the (010) Ag4Al3 surface in Cm, No. 8 (7.4 Å slab) was studied in HISS (remark: doubtful: it includes the strain energy of another functional's geometry), where its surface energy σ equals 1.0 J/m². Within PBEsol, the (110) Au5In2 surface in C2/c, No. 15 (9.6 Å slab) (remark: doubtful: the cells may differ in a second way, such as a distortion that only some of them made, so their differences needn't come from the stated change) is found to have a surface energy σ of 0.8 J/m². Within HSE06, the (100) Pt5Ni4 surface in C2/m, No. 12 (8.0 Å slab) is found to have a net magnetization of 0.7 μB/atom. Within HSE06, Sn substituting for Ga in CaAg2Ga2 in I4/mmm (1 in 18) is found to have a substitutional energy of 0.0 eV. Within BEEF-vdW, a Ni substitutional on Co in AuCoO2 in P63/mmc, No. 194 (1/8 substitution) is found to have a total spin magnetic moment of the cell of 0.997 μ_B and a maximum site-projected spin moment of 0.942 μ_B. Within PBEsol, a S substitutional on P (next to 1 Al and 3 Ga) in ordered Ga3.5Al0.5N3P in Cm, No. 8 (1/4 substitution) is found to have a density of electronic states g(E) within roughly 0.4 eV on either side of the Fermi level of 0.116 states/eV per atom. A neutral Mo-site vacancy (site 2 of 2) in Rb2Mo3As3 in P-6m2, No. 187 (calculated in a cell of 32 atoms) was studied in r²SCAN+rVV10, where its density of electronic states g(E) within roughly 0.4 eV on either side of the Fermi level equals 0.429 states/eV per atom. Within r2SCAN, the (001) surface of Po in Pm-3m (9.9 Å film) is found to have an average nearest-neighbor distance of 3.189 angstrom, a geometric slab thickness excluding atomic radii of 6.378 angstrom and a minimum nearest-neighbour distance of 3.189 angstrom. Within PBEsol, V5IrGa2 in I4/mmm, No. 139 is found to have an atomic volume of 13 Å³/atom. the (110) HfPd4Zn5 surface in P4/mmm, No. 123 (4.4 Å slab) was studied in HISS, where its density of electronic states g(E) within roughly 0.2 eV on either side of the Fermi level equals 0.423 states/eV per atom. Within SevenNet-0 (machine-learned potential), ZrTa3Pt2Ge4 in Cm, No. 8 is found to have an atomic volume of 17 Å³/atom. Within LDA, the (11-20) zirconium carbosulfide MAX phase surface in P63/mmc, No. 194 (5.1 Å slab) is found to have a theoretical bandgap of 0.0 eV. In experiments on bulk Zr2CS (211 MAX phase, hexagonal, P63/mmc), the band gap is 0 eV (metallic, no gap). Within r²SCAN+D3(BJ)-ATM+SOC, an As substitutional on P (site 2 of 7) in TaNbMo5P7 in P3m1, No. 156 (1/21 substitution) (remark: doubtful: it includes the strain energy of another functional's geometry) is found to have a substitutional energy of 0.9 eV. Within r²SCAN+rVV10, cobalt(II) fluorosulfate in P-3, No. 147 is found to have a cell length a of 4.942 angstrom and a c lattice constant of 6.659 angstrom. The (110) surface of ScZrIrAg in F-43m (7.0 Å film) was studied in r2SCAN, where its theoretical bandgap equals 0.0 eV. Within PBEsol, MnSbTe in P21/c, No. 14 is found to have a minimum nearest-neighbour distance of 2.556 angstrom. Within r2SCAN, the (110) HfZrRuRh surface in F-43m, No. 216 (9.1 Å slab) is found to have an average nearest-neighbor distance of 2.723 angstrom, a geometric slab thickness excluding atomic radii of 7.095 angstrom and a minimum nearest-neighbour distance of 2.619 angstrom. A neutral Cu vacancy (site 1 of 4) in PtPd2Cu9 in P4/mmm (48-atom cell) was studied in r²SCAN+SOC, where its density of electronic states g(E) within roughly 0.4 eV on either side of the Fermi level equals 0.413 states/eV per atom. Within rev-vdW-DF2, Ta4Nb3V in P4/mmm is found to have a density of electronic states g(E) within roughly 0.4 eV on either side of the Fermi level of 1.429 states/eV per atom. Within TM, a neutral N-on-C antisite defect in Nb2MoCN2 in P3m1, No. 156 (calculated in a cell of 24 atoms) is found to have a density of electronic states g(E) within roughly 0.4 eV on either side of the Fermi level of 0.163 states/eV per atom. A neutral Ti-on-Nb antisite in TiNb2Ru4Al in R-3m (32-atom cell) was studied in r2SCAN, where its density of electronic states g(E) within roughly 0.4 eV on either side of the Fermi level equals 0.432 states/eV per atom. Within r2SCAN, the (100) LaHfNbN3 surface in P21/m, No. 11 (5.6 Å slab) is found to have a density of electronic states g(E) within roughly 0.2 eV on either side of the Fermi level of 0.453 states/eV per atom. The (010) surface of TaNbP2 in Pc (9.4 Å film) was studied in PBEsol, where its work function Φ equals 4.0 eV. the (10-10) Hf3Ti2In3 surface in P63/mcm, No. 193 (14.2 Å slab) was studied in HSE06, where its work function Φ equals 4.6 eV.